Computed values

## CuTaO3 (C2/m, no. 12)
HSE06 results
calculated E_g^dir: 3.05 eV
calculated band-gap energy (incl. SOC): 2.95 eV
density ρ: 6.87 g/cm3
energy relative to competing phases: 8 meV per atom
measured: CuTaO3 (R-3c): band gap = 2.23 eV (powder, diffuse reflectance)

## AgCuHgSiS4 (I-4)
HSE06 results
calculated E_g^dir: 1.50 eV

## Mo7CS16 (Cm, no. 8)
HSE06 results
calculated E_g^dir: 0.60 eV
calculated band-gap energy (incl. SOC): 0.60 eV

## MgSb2Te4 (R-3m, no. 166)
HSE06 results
calculated E_g^dir: 0.77 eV
calculated band-gap energy (incl. SOC): 0.47 eV

## ZnAlPS (R3m, no. 160)
HSE06 results
calculated E_g^dir: 3.13 eV

## Ba15Cu8VO24 (C2, no. 5)
r²SCAN+U results
calculated E_g^dir: 0.93 eV

## Ba2Cu2HfS5 (C2/m, no. 12)
HSE06 results
calculated E_g^dir: 1.28 eV
calculated band-gap energy (incl. SOC): 1.01 eV

## Ba2Bi2O2Te3 (C2/m, no. 12)
HSE06+D3 results
calculated E_g^dir: 1.72 eV
calculated band-gap energy (incl. SOC): 0.92 eV
density ρ: 7.19 g/cm3
energy relative to competing phases: -58 meV per atom